Simulation summary

When Al2 Ga4 N5 P1 [Cm, no. 8] (pressurized to 6 GPa) is calculated with r2SCAN meta-GGA, the onset of strong absorption (10 per μm) is 3.905 eV, the reflectance at 589 nm is 19.53 %, the refractive index at 589 nm is 2.583, the extinction coefficient at 589 nm is 0.027, the refractive index at 193 nm is 2.883 and the extinction coefficient at 193 nm is 1.458. We ran rVV10 on C3H3BrO2 [Cmc21, no. 36] (pressurized to 2 GPa) and found that its onset of strong absorption (10 per μm) is 2.670 eV, its reflectance at 589 nm is 15.89 %, its refractive index at 589 nm is 2.326, its extinction coefficient at 589 nm is 0.000, its refractive index at 193 nm is 1.658 and its extinction coefficient at 193 nm is 0.375. We ran HSE06+D3 on MgCdPb2O4 [Pmm2] (on the lattice of MgCdSn2O4) and found that its onset of strong absorption (10 per μm) is 2.301 eV, its reflectance at 589 nm is 23.10 %, its refractive index at 589 nm is 2.842, its extinction coefficient at 589 nm is 0.150, its refractive index at 193 nm is 1.831 and its extinction coefficient at 193 nm is 1.115. When 6H-SiC [P63mc] (+1.5% shear strain between [1-100] and [11-20]) is calculated with B3PW91, the onset of strong absorption (10 per μm) is 5.885 eV, the reflectance at 589 nm is 18.27 %, the refractive index at 589 nm is 2.493, the extinction coefficient at 589 nm is 0.000, the refractive index at 193 nm is 3.500 and the extinction coefficient at 193 nm is 0.285. Measurements on unstrained SiC (6H, P63mc) find a refractive index of 2.7. We ran N12 on O3 Pd1 Te1 [P21/m, no. 11] and found that its onset of strong absorption (10 per μm) is 1.720 eV, its reflectance at 589 nm is 25.84 %, its refractive index at 589 nm is 2.826, its extinction coefficient at 589 nm is 0.778, its refractive index at 193 nm is 1.820 and its extinction coefficient at 193 nm is 1.487. When O12 Tl6 W1 [R-3, no. 148] ([11-20], [0001] shear strain component = +2.25%) is calculated with r2SCAN meta-GGA, the onset of strong absorption (10 per μm) is 2.391 eV, the reflectance at 589 nm is 24.05 %, the refractive index at 589 nm is 2.884, the extinction coefficient at 589 nm is 0.320, the refractive index at 193 nm is 1.541 and the extinction coefficient at 193 nm is 0.934. When Al6 As5 P1 [R3, no. 146] is calculated with HSE06 hybrid DFT, the onset of strong absorption (10 per μm) is 3.657 eV, the reflectance at 589 nm is 24.72 %, the refractive index at 589 nm is 2.978, the extinction coefficient at 589 nm is 0.000, the refractive index at 193 nm is 1.883 and the extinction coefficient at 193 nm is 3.002. When LiAg2Cl3 [Cmcm] is calculated with DFT-LDA, the onset of strong absorption (10 per μm) is 3.216 eV, the reflectance at 589 nm is 16.22 %, the refractive index at 589 nm is 2.349, the extinction coefficient at 589 nm is 0.000, the refractive index at 193 nm is 1.964 and the extinction coefficient at 193 nm is 0.840. We ran LAK on Ge2 K2 O7 Pb1 Sr1 [P3, no. 143] and found that its onset of strong absorption (10 per μm) is 3.991 eV, its reflectance at 589 nm is 9.155 %, its refractive index at 589 nm is 1.868, its extinction coefficient at 589 nm is 0.000, its refractive index at 193 nm is 1.780 and its extinction coefficient at 193 nm is 0.470. When CsMg3ZnPAs2 [Pmm2] (-1.5% biaxial strain in the (010) plane, other dimensions held) is calculated with GW (G₀W₀@r2SCAN), the onset of strong absorption (10 per μm) is 3.200 eV, the reflectance at 589 nm is 24.49 %, the refractive index at 589 nm is 2.958, the extinction coefficient at 589 nm is 0.046, the refractive index at 193 nm is 1.454 and the extinction coefficient at 193 nm is 2.348. When chalcostibite CuSbS2 is calculated with HSE06+D3, the onset of strong absorption (10 per μm) is 2.455 eV, the reflectance at 589 nm is 33.99 %, the refractive index at 589 nm is 3.787, the extinction coefficient at 589 nm is 0.185, the refractive index at 193 nm is 2.148 and the extinction coefficient at 193 nm is 1.710. We ran HSE06 hybrid DFT on Bi2 F1 In1 O4 [C2/m, no. 12] and found that its onset of strong absorption (10 per μm) is 4.401 eV, its reflectance at 589 nm is 15.81 %, its refractive index at 589 nm is 2.320, its extinction coefficient at 589 nm is 0.000, its refractive index at 193 nm is 2.414 and its extinction coefficient at 193 nm is 1.430. We ran DFT (PBEsol) on Cd1 Cl6 Sn1 [R-3, no. 148] (lattice fixed to that of CdRhCl6) and found that its onset of strong absorption (10 per μm) is 2.939 eV, its reflectance at 589 nm is 16.93 %, its refractive index at 589 nm is 2.398, its extinction coefficient at 589 nm is 0.009, its refractive index at 193 nm is 2.763 and its extinction coefficient at 193 nm is 0.866. We ran optPBE-vdW on ordered Si0.5Ge0.5O2 [I-4, no. 82] and found that its onset of strong absorption (10 per μm) is 6.013 eV, its reflectance at 589 nm is 5.178 %, its refractive index at 589 nm is 1.589, its extinction coefficient at 589 nm is 0.000, its refractive index at 193 nm is 1.975 and its extinction coefficient at 193 nm is 0.272. We ran HSE06+D3(BJ) on Al1 Ga1 Te3 [Cmc21, no. 36] and found that its onset of strong absorption (10 per μm) is 2.488 eV, its reflectance at 589 nm is 32.05 %, its refractive index at 589 nm is 3.591, its extinction coefficient at 589 nm is 0.244, its refractive index at 193 nm is 1.692 and its extinction coefficient at 193 nm is 2.789. When Ba1 Cu2 F2 Pb1 Se2 [P4mm, no. 99] is calculated with HSE06 hybrid DFT, the onset of strong absorption (10 per μm) is 2.372 eV, the reflectance at 589 nm is 29.21 %, the refractive index at 589 nm is 3.352, the extinction coefficient at 589 nm is 0.038, the refractive index at 193 nm is 2.330 and the extinction coefficient at 193 nm is 1.937. We ran HSE06+D3 on matlockite-type BiOBr and found that its onset of strong absorption (10 per μm) is 4.409 eV, its reflectance at 589 nm is 17.10 %, its refractive index at 589 nm is 2.410, its extinction coefficient at 589 nm is 0.000, its refractive index at 193 nm is 2.478 and its extinction coefficient at 193 nm is 2.183. Experimentally, BiOBr (layered BiOBr, P4/nmm) has a refractive index of 2.2 (nanostructure, at 1550 nm, in the basal plane, spectral ellipsometry). When Cs3 F6 Sc1 [Fm-3m, no. 225] is calculated with HSE06 hybrid DFT, the onset of strong absorption (10 per μm) is 9.609 eV, the reflectance at 589 nm is 3.573 %, the refractive index at 589 nm is 1.466, the extinction coefficient at 589 nm is 0.000, the refractive index at 193 nm is 1.564 and the extinction coefficient at 193 nm is 0.000. We ran r2SCAN meta-GGA on C1 Cu1 N1 Se1 [P63mc, no. 186] and found that its onset of strong absorption (10 per μm) is 3.379 eV, its reflectance at 589 nm is 17.34 %, its refractive index at 589 nm is 2.427, its extinction coefficient at 589 nm is 0.000, its refractive index at 193 nm is 1.744 and its extinction coefficient at 193 nm is 0.686. We ran DFT (PBEsol) on Ga2 S2 Se1 Te1 Zn1 [P1, no. 1] and found that its onset of strong absorption (10 per μm) is 2.316 eV, its reflectance at 589 nm is 30.98 %, its refractive index at 589 nm is 3.496, its extinction coefficient at 589 nm is 0.216, its refractive index at 193 nm is 1.821 and its extinction coefficient at 193 nm is 2.254. When As1 B4 Bi1 Sb2 [Amm2, no. 38] ((001) in-plane biaxial strain of +1.6%, no out-of-plane cell relaxation) is calculated with DFT-LDA, the onset of strong absorption (10 per μm) is 2.368 eV, the reflectance at 589 nm is 38.71 %, the refractive index at 589 nm is 4.289, the extinction coefficient at 589 nm is 0.136, the refractive index at 193 nm is 1.307 and the extinction coefficient at 193 nm is 3.108. We ran DFT (PBEsol) on Cu2 Lu1 O2 Sc1 Se2 [P4mm, no. 99] (-4.5% strain along the [110] axis, no transverse cell relaxation) and found that its onset of strong absorption (10 per μm) is 2.240 eV, its reflectance at 589 nm is 34.06 %, its refractive index at 589 nm is 3.788, its extinction coefficient at 589 nm is 0.225, its refractive index at 193 nm is 2.401 and its extinction coefficient at 193 nm is 2.261. We ran r2SCAN-L on As2 Ba1 Zn2 [P-3m1, no. 164] (-1% equibiaxial strain in (0001)) and found that its onset of strong absorption (10 per μm) is 1.612 eV, its reflectance at 589 nm is 40.80 %, its refractive index at 589 nm is 3.970, its extinction coefficient at 589 nm is 1.459, its refractive index at 193 nm is 1.058 and its extinction coefficient at 193 nm is 2.223. When F6 Ir1 K1 [R-3m, no. 166] is calculated with mBJ, the onset of strong absorption (10 per μm) is 4.084 eV, the reflectance at 589 nm is 6.028 %, the refractive index at 589 nm is 1.651, the extinction coefficient at 589 nm is 0.000, the refractive index at 193 nm is 1.778 and the extinction coefficient at 193 nm is 0.002. When CsRbLa2O4 [P-6m2] is calculated with LAK, the onset of strong absorption (10 per μm) is 4.555 eV, the reflectance at 589 nm is 10.80 %, the refractive index at 589 nm is 1.979, the extinction coefficient at 589 nm is 0.000, the refractive index at 193 nm is 2.276 and the extinction coefficient at 193 nm is 0.834. When Kr [Fm-3m] (at 4 GPa) is calculated with r2SCAN meta-GGA, the onset of strong absorption (10 per μm) is 9.162 eV, the reflectance at 589 nm is 5.074 %, the refractive index at 589 nm is 1.581, the extinction coefficient at 589 nm is 0.000, the refractive index at 193 nm is 1.715 and the extinction coefficient at 193 nm is 0.000. In the lab, Kr (solid, Fm-3m) at ambient pressure shows a refractive index of 1.367 (at 589 nm, 67 K). When Ba1 Li2 O4 Si1 [I-42m, no. 121] (+2% equibiaxial strain in (100)) is calculated with DFT (PBEsol), the onset of strong absorption (10 per μm) is 5.882 eV, the reflectance at 589 nm is 8.991 %, the refractive index at 589 nm is 1.857, the extinction coefficient at 589 nm is 0.000, the refractive index at 193 nm is 2.449 and the extinction coefficient at 193 nm is 0.280. When ordered Sn0.75Ge0.25O2 [Immm, no. 71] ((001) in-plane biaxial strain of -2.4%, no out-of-plane cell relaxation) is calculated with r2SCAN meta-GGA, the onset of strong absorption (10 per μm) is 4.591 eV, the reflectance at 589 nm is 10.73 %, the refractive index at 589 nm is 1.975, the extinction coefficient at 589 nm is 0.000, the refractive index at 193 nm is 2.196 and the extinction coefficient at 193 nm is 0.309. When Mg2Hg3Te5 [I-4m2] is calculated with TASK, the onset of strong absorption (10 per μm) is 2.101 eV, the reflectance at 589 nm is 27.59 %, the refractive index at 589 nm is 3.134, the extinction coefficient at 589 nm is 0.472, the refractive index at 193 nm is 2.830 and the extinction coefficient at 193 nm is 1.573. We ran MS1 on NaBaAgHfS4 [P-42c] and found that its onset of strong absorption (10 per μm) is 3.020 eV, its reflectance at 589 nm is 18.74 %, its refractive index at 589 nm is 2.524, its extinction coefficient at 589 nm is 0.079, its refractive index at 193 nm is 1.914 and its extinction coefficient at 193 nm is 1.455. When Al2 S1 Se2 [I41md, no. 109] (pressurized to 2 GPa) is calculated with DFT (PBEsol), the onset of strong absorption (10 per μm) is 3.843 eV, the reflectance at 589 nm is 19.76 %, the refractive index at 589 nm is 2.600, the extinction coefficient at 589 nm is 0.001, the refractive index at 193 nm is 2.182 and the extinction coefficient at 193 nm is 2.391. When C1 K1 N1 [Cc, no. 9] is calculated with DFT (PBEsol), the onset of strong absorption (10 per μm) is 6.020 eV, the reflectance at 589 nm is 5.067 %, the refractive index at 589 nm is 1.581, the extinction coefficient at 589 nm is 0.000, the refractive index at 193 nm is 1.997 and the extinction coefficient at 193 nm is 0.312. Experiment gives C1 K1 N1 (Fm-3m) a refractive index of 1.41 (single crystal, at 589 nm, 298 K).